Computed values

We ran rev-vdW-DF2 on SnZnTeSe (R3m) and found that its calculated minimum vertical band gap is 0.290 eV.
We ran GGA-PBEsol on the (11-20) surface of ZnSiP2 (P3m1, No. 156) (t_film = 3.7 Å) and found that its calculated minimum vertical band gap is 1.833 eV. In experiments on bulk ZnSiP2 (I-42d), the smallest direct gap is 3.03 eV (80 K, thermoreflection).
When a sheet of 1T-SnSe2 (P-3m1) (3 layers) is calculated with LDA, the calculated minimum vertical band gap is 0.795 eV. Experimentally, bulk SnSe2 (CdI2 type, P-3m1) has a smallest direct gap of 1.62 eV (single crystal, 300 K, forbidden direct transitions, optical absorption edge).
We ran LDA on WSeS (C2/m, No. 12) and found that its calculated minimum vertical band gap is 1.464 eV. As measured, WSeS (alloy, P63/mmc) has an optical gap of 1.77 eV (1 layer, micro-photoluminescence peak).
We ran PBE+D3(BJ) on a two-dimensional (2D) nanosheet of Sb2Te3 (Pnma, No. 62) (2L) and found that its calculated minimum vertical band gap is 0.652 eV.
When MoSeS (C2/m) is calculated with HSE06@PBE, the calculated minimum vertical band gap is 1.931 eV.
We ran HSE03 on the (11-20) surface of BeZn3S3Se (P3m1, No. 156) (t_film = 7.5 Å) and found that its calculated minimum vertical band gap is 3.623 eV.
We ran GGA-PBE on the (11-20) surface of SrAs2O6 (P-31m) (9.8 Å film) and found that its calculated minimum vertical band gap is 2.547 eV.
We ran HSE06@PBE on BeZnSe2 (P3m1, No. 156) and found that its calculated minimum vertical band gap is 3.134 eV.
When a two-dimensional (2D) nanosheet of MoSTe (Cm, No. 8) (3L) is calculated with LDA, the calculated minimum vertical band gap is 1.029 eV.
We ran HSE06@PBE on the (100) surface of HfGeO4 (Cmmm, No. 65) (t_film = 9.9 Å) and found that its calculated minimum vertical band gap is 2.207 eV.
We ran LDA on the (010) surface of LaYO3 (P2_1/m, No. 11) (t_film = 3.7 Å) and found that its calculated minimum vertical band gap is 3.474 eV.
When the (100) surface of Al4N3F3 (C2, No. 5) (t_film = 16.2 Å) is calculated with GGA-PBEsol, the calculated minimum vertical band gap is 1.745 eV.
We ran revPBE+D3(BJ) on a two-dimensional (2D) nanosheet of Mg4H2O5 (P-3m1, No. 164) (1-layer-thick film) (remark: doubtful) and found that its calculated minimum vertical band gap is 3.396 eV.
When the (100) surface of BaZnOS (Cmcm, No. 63) (t_film = 3.9 Å) is calculated with HSEsol, the calculated minimum vertical band gap is 3.783 eV.
We ran GGA-PBE on the (0001) surface of corundum-type In2O3 (R-3c, No. 167) (t_film = 4.8 Å) and found that its calculated minimum vertical band gap is 1.250 eV. In experiments on bulk In2O3 (bixbyite, Ia-3), the band gap is 2.9 eV.
We ran RPBE on ordered Ge0.5Si0.5O2 (C2, No. 5) and found that its calculated minimum vertical band gap is 4.624 eV.
We ran HSE06@PBE on the (010) surface of ordered GeS0.5Te0.5 (Cm, No. 8) (t_film = 9.9 Å) and found that its calculated minimum vertical band gap is 1.059 eV.
When the (010) surface of Ga3PAsSb (Cm, No. 8) (t_film = 8.1 Å) is calculated with PBE0@PBE, the calculated minimum vertical band gap is 2.380 eV.
We ran HSE06@PBE on PbZnPF (P4/nmm) and found that its calculated minimum vertical band gap is 0.911 eV.
We ran LDA on MgZnO2 (P3m1) and found that its calculated minimum vertical band gap is 1.738 eV. As measured, MgZnO2 (alloy, P63mc) has a band gap of 4.5 eV (film).
When the (100) surface of Ba5P4 (Pnma, No. 62) (t_film = 8.3 Å) is calculated with GGA-PBEsol, the calculated minimum vertical band gap is 0.586 eV.
When Sn2S3Se (Cm) is calculated with PBE0@PBE, the calculated minimum vertical band gap is 2.628 eV.
When the (100) surface of monoclinic AlGaO3 (t_film = 5.2 Å) is calculated with GGA-PBE, the calculated minimum vertical band gap is 2.392 eV. In the lab, AlGaO3 (alloy, R-3c) shows a band gap of 6.45 eV (film, XPS energy-loss onset).